- Ba₃SrZn₂P₂Sb₂ [Pm]: PET-OMat-S (machine-learned potential) (remark: without LO-TO splitting) ω_max(Γ) 335 cm⁻¹
- Ti₂RhPtGa₂ [P6̄m2]: HSE06 hybrid DFT (remark: without LO-TO splitting) ω_max(Γ) 307 cm⁻¹
- Cs₂Li₂SnO₄ [C2/m]: r2SCAN meta-GGA (remark: without LO-TO splitting) ω_max(Γ) 630 cm⁻¹
- BaPtSi₃ [I4mm]: MACE-MPA-0 (machine-learned potential) (remark: without LO-TO splitting) ω_max(Γ) 329 cm⁻¹
- niobium digermanide (NbGe₂) [I4/mmm]: PET-OMat-S (machine-learned potential) (remark: without LO-TO splitting) ω_max(Γ) 198 cm⁻¹
- Zn2OSe [I-42d]: r2SCAN meta-GGA (remark: without LO-TO splitting) ω_max(Γ) 457 cm⁻¹
- CrB-type VB [Cmcm], -0.8% uniaxial strain along [010]: HSE06 hybrid DFT (remark: without LO-TO splitting) ω_max(Γ) 791 cm⁻¹
- copper(I) tetracyanoborate (CuBC₄N₄) [P4̄3m], (111) biaxial strain, ε = +2.4%: r2SCAN meta-GGA (remark: without LO-TO splitting) ω_max(Γ) 2305 cm⁻¹
- CrB-type nickel monoboride, under uniaxial strain of -1.5% in the [010] direction: DFT (PBEsol) (remark: without LO-TO splitting) ω_max(Γ) 795 cm⁻¹
- B19 WIr, (010) biaxial strain, ε = -2.25%: DFT (PBEsol) (remark: without LO-TO splitting) ω_max(Γ) 211 cm⁻¹
- Sc₂ZnIn [P4/mmm], +2.25% [100]/[001] shear strain: HSE06 hybrid DFT (remark: without LO-TO splitting) ω_max(Γ) 227 cm⁻¹
- hexagonal gallium(II) sulfide, +3.38% [11̄00]/[112̄0] shear strain: r2SCAN+D3(BJ) (remark: without LO-TO splitting) ω_max(Γ) 367 cm⁻¹; vs observed: unstrained GaS (layered hexagonal, P63/mmc): highest zone-centre phonon 359 cm⁻¹ (Raman spectroscopy)
- Na₂GeN₂ [I4/mmm]: CHGNet 0.3.0 (machine-learned potential) (remark: without LO-TO splitting) ω_max(Γ) 836 cm⁻¹
- KRbTl₂O₂ [Cm], (010) biaxial strain, ε = -0.8%: r2SCAN+D3(BJ) (remark: without LO-TO splitting) ω_max(Γ) 379 cm⁻¹
- Tl₄GeSb₂Te [I4̄2m]: DFT (PBEsol) (remark: without LO-TO splitting) ω_max(Γ) 194 cm⁻¹
- BaMnGe [P4/nmm]: r2SCAN meta-GGA (remark: doubtful: it relaxed to a cell whose proportions differ from the given one's by over 8%; without LO-TO splitting) ω_max(Γ) 206 cm⁻¹